stibiocolumbite (NbSbO4) by r²SCAN → volume 13.6 Å³ per atom; vs experiment: volume 13.47 Å³/atom (diffraction)
Li4Mg2SiSe2 (space group P-3m1, trigonal) by r²SCAN → formation energy -0.98 eV per atom